DFT results

DFT-LDA predicts that tetragonal BaAuZnGe2 [I4mm, tetragonal] has an enthalpy of formation of -0.5 eV/atom.
r2SCAN+rVV10 gives monoclinic manganese niobate [C2/m, monoclinic] a computed electronic band gap of 1.6 eV.
Stillinger-Weber (force field) gives HgTe [P42/mnm] (remark: without LO-TO splitting) a top zone-centre optical mode of 202 1/cm. As measured, HgTe (zinc blende, F-43m) has a highest zone-centre phonon of 116 cm⁻¹ (film, 1.5 K, resonant Raman scattering).
MACE-MPA-0 (machine-learned potential) gives tetragonal Ga7PBi6 [I-4m2, tetragonal] a c44 of 24.44 GPa, a ν_VRH of 0.335, an aggregate compressional wave velocity VP of 3.141 km s⁻¹, a vt (polycrystal) of 1.565 km s⁻¹ and a θD from the mean sound velocity of 167.0 K.
r2SCAN meta-GGA predicts that tetragonal Pb4SbBiO [I4mm, tetragonal] has a lowest ω_opt(Γ) (< 0 if imaginary) of -32.65 1/cm.
vdW-DF2 gives rhombohedral RbSnSb [R3m, rhombohedral] a volume per atom of 43 Å³ per atom.
PET-OMat-S (machine-learned potential) predicts that orthorhombic WSi2C3 [Imm2, orthorhombic] (ε_[001] = +0.75%, uniaxial) has a volume per atom of 11 Å³ per atom.
HSE06 hybrid DFT gives tetragonal La2YSnN [P4/mmm, tetragonal] (remark: doubtful: it includes the strain energy of another functional's geometry) an enthalpy of formation of -1.1 eV/atom.
DFT (PBEsol) gives monoclinic PbHg2MgTe2S2 [C2, monoclinic] an electron band mass of 0.29 m_e.
HSE06 hybrid DFT gives Mg3Te2Se [Immm] a volume per atom of 24 Å³ per atom.
DFT (PBEsol) gives layered lithium niobite (+2% equibiaxial strain in (10-10), other strain components zero) a lowest ω_opt(Γ) (< 0 if imaginary) of 58.08 1/cm, a mean electronic dielectric constant ε∞ of 8.566 and a zero-frequency electronic refractive index (directional average) of 2.927.
PET-MAD-S 1.6+D3(BJ) (machine-learned potential) predicts that triclinic AlGaNP [P1, triclinic] has a volume per atom of 15 Å³ per atom.
r2SCAN+D3(BJ) predicts that trigonal InB2N2P [P3m1, trigonal] has a computed electronic band gap of 0.0 eV.
MS-B86bl predicts that cubic In4TeN3 [Pm-3m, cubic] has an enthalpy of formation of 1.0 eV/atom.
DFT (PBEsol) gives hexagonal zinc telluride [P6_3mc, hexagonal] (1 GPa) a computed electronic band gap of 1.3 eV. As measured, ZnTe (cubic, F-43m) at ambient pressure has a band gap of 2.26 eV (300 K).
r2SCAN meta-GGA gives cubic Cu2In [Fd-3m, cubic] an enthalpy of formation of 0.0 eV/atom. As measured, Cu2In (η, P63/mmc) has a formation enthalpy of -24 kJ/mol, or -0.0829 eV/atom.
r2SCAN meta-GGA predicts that T2-MgAl2C2 [P-3m1] has a cell length a of 3.370 Å, a lattice constant c of 5.772 Å, a crystallographic density Dx of 2.993 g/cm3, an average nearest-neighbor distance ⟨dNN⟩ of 2.099 Å and an average distance from Mg to its 12 nearest neighbors of 2.650 Å. When MgAl2C2 (P-3m1) is measured, a = 3.368 Å.
r2SCAN+D3(BJ) predicts that Ca2VO3 [Immm] (+1.6% uniaxial strain along [010]) has a volume per atom of 12 Å³ per atom.
HLE17 gives tetragonal Ru2Co2PtNi [P4/mmm, tetragonal] (remark: doubtful) a net magnetization of 0.4 Bohr magnetons per atom.
r2SCAN meta-GGA predicts that orthorhombic YScAg3 [Cmcm, orthorhombic] has a crystallographic density Dx of 7.308 g/cm3, an average nearest-neighbor distance ⟨dNN⟩ of 2.963 Å, a cell length a of 5.076 Å, a cell parameter along the b axis of 16.13 Å, a lattice constant c of 5.079 Å and an average distance from Sc to its 14 nearest neighbors of 3.217 Å.
DFT (PBEsol) predicts that tetragonal ordered Rb0.25K0.75NaS [I4mm, tetragonal] (+3.6% shear deformation between [100] and [001]) has a lowest ω_opt(Γ) (< 0 if imaginary) of 68.69 1/cm, a mean electronic dielectric constant ε∞ of 3.621 and a zero-frequency electronic refractive index (directional average) of 1.903.
DFT-LDA predicts that tetragonal ZrInAl2 [P4/mmm, tetragonal] has a density of electronic states g(E) within roughly 0.2 eV on either side of the Fermi level of 0.514 states/eV per atom.
SCAN gives cubic SrHfIrAl [F-43m, cubic] a volume per atom of 19 Å³ per atom.
PET-OMAD-S (machine-learned potential) gives triclinic K2SnSe3 [P-1, triclinic] (under biaxial strain of -1.5% in the (001) plane) a volume per atom of 32 Å³ per atom.